DFT results

crystal & space group & functional & result & measured \\
\hline
thiospinel zinc thiochromite & - & HSEsol & lattice parameter a 9.916 angstrom & a = 9.94 Å (H1_1 (spinel type), diffraction) \\
BaSrTi2O6 & Fm-3m & PBE & lattice parameter a 7.959 angstrom & - \\
CrB-type scandium monosilicide & - & RPBE & lattice parameter a 4.030 angstrom; lattice parameter b 9.987 angstrom; lattice parameter c 3.694 angstrom & a = 3.988, b = 9.882, c = 3.659 Å (powder, experimental cell quoted from ICSD 42946, on the paper's own axes) \\
cesium thulium cadmium telluride CsTmCdTe₃ & Cmcm & r2SCAN+D4 & lattice parameter a 4.470 angstrom; lattice parameter b 16.929 angstrom; lattice parameter c 11.727 angstrom & a = 4.457, b = 16.824, c = 11.696 Å (293 K, diffraction, on the paper's own axes) \\
CsCl-type MgLa & - & r2SCAN+D4 & lattice parameter a 3.966 angstrom & a = 3.98 Å (B2) \\
orthorhombic germanium monosulfide & Pnma & B3LYP & lattice parameter a 12.362 angstrom; lattice parameter b 3.628 angstrom; lattice parameter c 4.903 angstrom & a = 10.44, b = 3.65, c = 4.3 Å (diffraction, on the paper's own axes) \\
B2 NiAl & Pm-3m & HSE06+D3 & lattice parameter a 2.823 angstrom & a = 2.887 Å (B2) \\
MnP-type nickel monosilicide & - & r²SCAN & lattice parameter a 5.121 angstrom; lattice parameter b 3.334 angstrom; lattice parameter c 5.573 angstrom & a = 5.18, b = 3.34, c = 5.62 Å (diffraction, on the paper's own axes) \\
tetragonal strontium carbide & I4/mmm & r2SCAN+D3 & lattice parameter a 4.079 angstrom; lattice parameter c 6.786 angstrom & a = 4.11 Å \\
tetragonal bismuth oxychloride & - & rev-vdW-DF2 & lattice parameter a 3.914 angstrom; lattice parameter c 7.389 angstrom & a = 3.887, c = 7.354 Å (bismoclite) \\
CsCl-type CoTi & - & HSE06+D3 & lattice parameter a 2.963 angstrom & a = 2.995 Å (CsCl type) \\
Sc5Ge3 & P63/mcm & vdW-DF3-opt2 & lattice parameter a 7.902 angstrom; lattice parameter c 5.846 angstrom & a = 7.94, c = 5.88 Å (hexagonal) \\